Calculated properties

orthorhombic BeCdZn2Se4 (beryllium cadmium zinc selenide) (#25) was studied in r²SCAN, where its lowest optical phonon at the zone centre (negative if imaginary) equals 45.94 cm⁻¹, its mean lattice thermal conductivity at 300 K equals 7.865 W/(m K) and its mean lattice thermal conductivity at 300 K with a single isotope of each element equals 8.152 W/(m K).

monoclinic Sc-Mo-Al-Ga compound Sc2MoAl2Ga (#12) was studied in LDA, where its volume equals 16.9 Å³ per atom.

cubic F3HLi4 (#221) (+1.5% shear deformation between [110] and [001]) was studied in LDA, where its calculated band gap equals 6.96 eV.

Within HSE06, Hf6NiPt (Pm-3) is found to have a density of states within about 0.2 eV of the Fermi level of 0.846 states/eV per atom, a shear modulus (Hill average) of 17.87 GPa, a Young's modulus (Hill average) of 51.35 GPa, an elastic constant C11 of 207.2 GPa, an elastic constant C12 of 99.49 GPa and an elastic constant C44 of 6.64 GPa.

tetragonal ordered Ga0.5Al0.5P (#115) (+4.5% shear deformation between [100] and [001]) was studied in PBEsol on HSE06 bands with spin–orbit coupling, where its electron mobility at 300 K (mean over directions) equals 299.6 cm²/(V s) and its hole mobility at 300 K (mean over directions) equals 279.9 cm²/(V s).

rhombohedral AlCdPSe (#160) was studied in HSE06, where its volume equals 24.0 Å³ per atom.

FrScO2 (P63/mmc) was studied in GGA-PBEsol, where its lowest optical phonon at the zone centre (negative if imaginary) equals 35.50 cm⁻¹, its mean electronic relative permittivity equals 4.979, its long-wavelength refractive index (mean over directions) equals 2.231 and its birefringence (extraordinary less ordinary index) equals -0.134.

rhombohedral InAlSe3 (indium aluminum selenide) (#161) was studied in GGA-PBEsol, where its volume equals 22.7 Å³ per atom.

Within GGA-PBEsol, monoclinic ordered Cs0.5Rb0.5AuTeSe2 (#5) (uniaxial [100] strain of -0.5%) is found to have an energy relative to the unstrained cell of 0.056 meV/atom and a uniaxial stress, positive in tension of -0.117 GPa.

Within GGA-PBEsol, tetragonal ordered Cs0.5Rb0.5CdBi (#99) (at the lattice parameters of CsRbMg2Bi2) (remark: without LO-TO splitting) is found to have a highest zone-center phonon frequency of 123 cm⁻¹.

Cu2CdGeS2Se2 (Fmm2) was studied in SevenNet-l3i5 (machine-learned potential), where its formation energy equals -0.38 eV per atom.

Within HSE06, monoclinic LuScNb2O8 (lutetium scandium niobium oxide) (#8) (remark: without LO-TO splitting) is found to have a highest zone-center phonon frequency of 901 cm⁻¹.

A15 PtTa3 was studied in GGA-PBEsol (remark: without LO-TO splitting), where its highest zone-center phonon frequency equals 233 cm⁻¹.

monoclinic Al2AsGa2N3 (#8) was studied in vdW-DF3-opt2, where its density of states within about 0.4 eV of the Fermi level equals 0.056 states/eV per atom.

tetragonal ordered ZrSiTe0.5Se0.5 (#99) (+1% biaxial strain parallel to (110)) was studied in r²SCAN, where its lowest optical phonon at the zone centre (negative if imaginary) equals 80.54 cm⁻¹.

cubic Ir-Pt-Cu-Ga compound IrPtCuGa (#216) was studied in optB88-vdW, where its volume equals 14.2 Å³ per atom.

orthorhombic AlBP2 (#31) (uniaxial [001] strain of +2.4%) was studied in evGW0@r²SCAN, where its calculated band gap equals 1.49 eV.

CsCl-type CoSi (Pm-3m) was studied in rSCAN (remark: doubtful: the average over energy may be far from the value at the Fermi level itself, and can even change the other way), where its density of states within about 0.2 eV of the Fermi level equals 0.459 states/eV per atom, its mean Fermi velocity equals 3.079 10⁵ m/s and its spin polarisation near the Fermi level equals -58.92 %.

Within GGA-PBEsol, FeNi2MgN (P4/mmm) is found to have an elastic constant C13 of 122.7 GPa, an elastic constant C33 of 322.5 GPa, an elastic constant C44 of 82.35 GPa, a largest spin moment on one atom of 1.099 μB, a Poisson's ratio (Hill average) of 0.300 and a longitudinal speed of sound in a polycrystal of 6.778 km/s.

Within GGA-PBEsol, V2MoO8 (Cmm2) (+1% uniaxial strain along [100]) (remark: doubtful) is found to have a mean electronic relative permittivity of 6.538 and a long-wavelength refractive index (mean over directions) of 2.557.

Within GGA-PBEsol, Rb2AsOF5 (I4mm) (+1% biaxial strain in the (110) plane, other dimensions held) is found to have a static dielectric constant of 6.1.

Within GGA-PBEsol, monoclinic K2Ag2ThS4 (potassium silver thorium sulfide) (#12) is found to have a calculated smallest direct gap of 1.449 eV.

tetragonal ZnAl2Se4 (zinc aluminum selenide) (#82) was studied in LDA, where its volume equals 23.1 Å³ per atom. In experiments on ZnAl2Se4 (I-4), the volume is 23.58 Å³/atom (diffraction).

V3Mo3Ni2 (R32) was studied in LDA, where its density of states within about 0.4 eV of the Fermi level equals 1.253 states/eV per atom and its largest spin moment on one atom equals 0.000 μB.

monoclinic ordered Ge0.4Si0.6 (#8) was studied in r²SCAN+rVV10, where its volume equals 21.0 Å³ per atom.

monoclinic ordered PbCdS1.5Te0.5 (#6) was studied in HISS, where its calculated band gap equals 1.94 eV.

rhombohedral Fe-Pd-Al compound Fe2Pd2Al (#166) was studied in EAM (force field), where its shear modulus (Hill average) equals 36.19 GPa, its Young's modulus (Hill average) equals 99.71 GPa, its elastic constant C11 equals 217.0 GPa, its elastic constant C12 equals 113.0 GPa, its elastic constant C13 equals 90.77 GPa and its elastic constant C33 equals 202.9 GPa.

Sc3AsS2Se4 (Cm) (+0.75% uniaxial strain along [010]) was studied in r²SCAN+D3(BJ), where its calculated band gap equals 1.07 eV.

Within GGA-PBEsol, monoclinic Cl2Cs2F4Ti (#12) is found to have a calculated smallest direct gap of 3.458 eV.

Within Hartree-Fock, CuZn2GaTe4 (I-42m) (+0.8% biaxial strain in the (100) plane) is found to have a volume of 32.0 Å³ per atom.

Within HSE06, tetragonal BCa3N3 (#123) (remark: without LO-TO splitting) is found to have a highest zone-center phonon frequency of 1743 cm⁻¹.

Within r²SCAN, orthorhombic ordered Cd0.25Hg0.75S0.25Te0.75 (#38) (-0.8% biaxial strain parallel to (001)) is found to have a longest distance from S to its first shell of neighbours of 2.629 Å and a strain normal to the (001) plane of 1.126 %.